Calculated properties

At the DFT (PBEsol) level, yttrium diboride (P6/mmm) (fixed LuB2 cell) shows a resistivity times mean free path, ρλ (in the basal plane) of 9.805 10⁻¹⁶ Ω m² and a resistivity times mean free path, ρλ (along c) of 14.23 10⁻¹⁶ Ω m². In the lab, unstrained Mg2Si (Fm-3m) shows a volume of 21.22 Å³/atom (diffraction). At the DFT (r2SCAN) level, magnesium silicide (Fm-3m) ([111] axis strained uniaxially by +1.2%) shows a volume of 21.3 Å³/atom. At the GFN1-xTB (tight binding) level, B3 beryllium telluride (under 4 GPa) shows a volume of 20.6 Å³/atom. When MgO (Fm-3m) is measured, the Young's modulus is 310 GPa (at room temperature, on a single crystal). When unstrained MgO (Fm-3m) is measured, the shear modulus is 130.8 GPa. At the DFT (PBEsol) level, MgO (Fm-3m) (+3% shear strain between [001] and [110]) shows a hole mass (harmonic mean over directions) of 0.866 m_e, a shear modulus (Hill average) of 124.6 GPa, a Young's modulus (Hill average) of 295.9 GPa, an energy relative to the unstrained cell of 3.789 meV/atom and a shear stress of 4.326 GPa. According to HSE06@PBE, ZrPtGe (F-43m) ([110] axis strained uniaxially by -2%) has a theoretical band gap of 1.27 eV. According to DFT (PBEsol), Ta2VCN2 (Amm2) has a lowest optical phonon at the zone centre (negative if imaginary) of 176.0 cm⁻¹, an electron-phonon coupling constant λ of 0.270 and an electrons' mean free path at 300 K of 9.975 nm. At the EDIP (force field) level, 3C-silicon carbide ([110] axis strained uniaxially by +2.4%) shows an energy relative to the unstrained cell of 6.757 meV/atom and a uniaxial stress, positive in tension of 8.514 GPa. According to WC, copper scandium oxide (R-3m) (fixed CuInO2 cell) has a mean electron mass of 0.79 m_e. At the DFT (r2SCAN) level, L12 Ag3Au (fixed Ag3In cell) (remark: doubtful) shows a density of states within about 0.2 eV of the Fermi level of 0.298 states/eV per atom. According to DFT (r2SCAN), HgGa2 (Fm-3m) (remark: doubtful) has a mean Fermi velocity of 11.70 10⁵ m/s. According to PET-OMat-S+D3(BJ) (machine-learned potential), InAl2NAs2 (I-4m2) has an elastic constant C44 of 38.89 GPa, a Poisson's ratio (Hill average) of 0.324, a Vickers hardness (empirical estimate) of 5.201 GPa, a longitudinal speed of sound in a polycrystal of 5.230 km/s, a transverse speed of sound in a polycrystal of 2.668 km/s and an elastic Debye temperature of 333.4 K. When AgCl (Fm-3m) is measured, the electron mass is 0.43 m_e (polaron). According to r2SCAN+D3(BJ), NaCl-type silver(I) chloride has a mean electron mass of 0.28 m_e. At the MACE-MPA-0 (machine-learned potential) level, alpha′-Ag3In (Pm-3m) (remark: without LO-TO splitting) shows a top optical phonon of 132 cm-1. When InSb (cubic, F-43m) is measured, the formation enthalpy is -30.5 kJ/mol, or -0.158 eV/atom (298 K). At the PET-OMAD-S (machine-learned potential) level, rock-salt InSb (Fm-3m) shows an energy of formation of 0.01 eV/atom. According to SCAN, B3 zinc(II) oxide (remark: doubtful: it includes the strain energy of another functional's geometry) has an energy relative to the rocksalt structure of -114.2 meV/atom. According to DFT (PBEsol), ordered Mg0.5Zn0.5O (P4/mmm) (+4.5% [001]/[100] shear strain) has a mean distance to the nearest neighbour of 2.119 Å, a shortest distance from Mg to its first shell of neighbours of 2.119 Å and a longest distance from Mg to its first shell of neighbours of 2.123 Å. According to AM05, ordered ZnSe0.25S0.75 (P-43m) has a volume of 20.5 Å³/atom. Measurements on unstrained MoB2 (P6/mmm) find a volume of 8.36 Å³/atom (diffraction). According to PET-OMat-S (machine-learned potential), β-molybdenum diboride (+0.5% (0001) biaxial strain) has a volume of 9.3 Å³/atom. At the DFT (PBEsol) level, elemental silver (Fm-3m) (-0.75% (001) biaxial strain) (remark: doubtful) shows a density of states within about 0.2 eV of the Fermi level of 0.263 states/eV per atom. At the DFT (r2SCAN) level, HfMoN2 (P-6m2) shows a lowest optical phonon at the zone centre (negative if imaginary) of 95.54 cm⁻¹. At the DFT (PBE) level, ruthenium oxide (P42/mnm) shows a density of states within about 0.2 eV of the Fermi level of 0.569 states/eV per atom. At the DFT (r2SCAN) level, rock-salt scandium monoselenide (remark: doubtful) shows an electron-phonon coupling constant λ of 3.018 and an electrons' mean free path at 300 K of 1.324 nm. Measurements on unstrained AlP (F-43m) find a band gap of 2.5 eV. According to HSE06@PBE, B3 aluminium phosphide (-1.2% (001) biaxial strain) has a theoretical band gap of 2.21 eV. At the r2SCAN+rVV10 level, Ge5Si (P3m1) shows a volume of 22.2 Å³/atom. At the DFT (LDA) level, TaSiC2 (P3m1) shows a lowest optical phonon at the zone centre (negative if imaginary) of 142.2 cm⁻¹. In the lab, HfN (Fm-3m) shows a plasma energy of 7.3 eV (film, 295 K, Drude-Lorentz fit to published optical spectra). At the LDA (VWN) level, rock-salt HfN (Fm-3m) (+1.6% uniaxial strain along [110]) shows a density of states within about 0.2 eV of the Fermi level of 0.302 states/eV per atom, a mean Fermi velocity of 10.89 10⁵ m/s, a Drude plasma energy (mean over directions) of 9.217 eV and a resistivity times mean free path, ρλ (mean over directions) of 6.537 10⁻¹⁶ Ω m². At the PET-OMAD-S (machine-learned potential) level, CaMg2Bi2 (P-3m1) (at 2 GPa) shows an elastic constant C44 of 30.60 GPa, a Poisson's ratio (Hill average) of 0.255, a longitudinal speed of sound in a polycrystal of 3.688 km/s, a transverse speed of sound in a polycrystal of 2.115 km/s and an elastic Debye temperature of 230.3 K. Measurements on LuH2 (Fm-3m) at ambient pressure find a volume of 10.62 Å³/atom (diffraction). According to DFT (PBEsol), fluorite-type LuH2 (Fm-3m) (at 8 GPa) has a volume of 9.5 Å³/atom. At the HSE06@PBE level, calcium cyanamide (R-3m) ((0001) in-plane biaxial strain of +1.6%, no out-of-plane cell relaxation) shows a theoretical smallest direct gap of 5.510 eV. At the PBEsol on HSE06 bands + spin-orbit coupling level, ordered Ge0.5Si0.5C (P-4m2) shows an electron mobility at 300 K (along c) of 1987 cm²/(V s) and an electron mobility at 300 K (along the stress) of 1987 cm²/(V s). At the DFT (PBEsol) level, half-Heusler hafnium nickel tin (F-43m) (under 4 GPa) (remark: without LO-TO splitting) shows a top optical phonon of 242 cm-1. At the DFT (r2SCAN) level, WGeSi (I4mm) shows a lattice constant a of 3.268 Å, a lattice constant c of 7.993 Å, a density of 11.07 g/cm³ and a mean distance to the nearest neighbour of 2.620 Å.